{"formula": "ZnY2SiN4", "sg": "I-42m", "xc": "SevenNet-0 (machine-learned potential)", "volume [Å³ per atom]": 14.7}
{"formula": "Fe5CoNi", "sg": "Cm, #8", "xc": "GAM", "volume [Å³ per atom]": 12.0}
{"formula": "NaCl-type LiH", "experimental value": "volume 8.45 Å³/atom (diffraction)", "xc": "PET-OMat-S (machine-learned potential)", "volume [Å³ per atom]": 8.0}
{"formula": "MgCdHg2Se4", "sg": "Amm2, #38", "xc": "MACE-MPA-0 (machine-learned potential)", "volume [Å³ per atom]": 29.9}
{"formula": "Be2Pb2SSe3", "sg": "P3m1, #156", "xc": "r2SCAN", "volume [Å³ per atom]": 25.1}
{"formula": "W6NiGa", "sg": "Pm-3, #200", "case": "+3.6% biaxial strain parallel to (110)", "xc": "PET-MAD-S 1.6 (machine-learned potential)", "volume [Å³ per atom]": 15.7}
{"formula": "WMo", "sg": "Cmm2, #35", "xc": "PET-OMat-S (machine-learned potential)", "volume [Å³ per atom]": 16.0}
{"formula": "CaCoAuSi2", "sg": "I-4m2, #119", "xc": "r2SCAN", "volume [Å³ per atom]": 16.9}
{"formula": "PdAuIn", "sg": "I4mm, #107", "case": "uniaxial strain ε = -2.25% along [001]", "xc": "PET-OMAD-S (machine-learned potential)", "volume [Å³ per atom]": 17.2}
{"formula": "VPt3Zn2", "sg": "P4/mmm, #123", "case": "-0.8% biaxial strain parallel to (001)", "xc": "PBEsol", "volume [Å³ per atom]": 13.8}
{"formula": "ZnFe2Se4", "sg": "C2/m, #12", "xc": "PET-OMat-S (machine-learned potential)", "remark": "doubtful: it relaxed to a cell whose proportions differ from the given one's by over 8%", "volume [Å³ per atom]": 18.5}
{"formula": "RbIn2TlSe4", "sg": "P-6m2, #187", "xc": "HSE06", "volume [Å³ per atom]": 28.0}
{"formula": "KHBr2", "sg": "R-3m, #166", "xc": "AM05", "volume [Å³ per atom]": 37.9}
{"formula": "VMnFe", "sg": "P4/nmm, #129", "xc": "LAK", "remark": "doubtful", "volume [Å³ per atom]": 14.5}
{"formula": "Zn6SnSSe6", "sg": "R3m, #160", "xc": "PBEsol", "volume [Å³ per atom]": 23.5}
{"formula": "NbAuGa", "sg": "P63/mmc", "xc": "PET-MAD-S 1.6 (machine-learned potential)", "volume [Å³ per atom]": 16.7}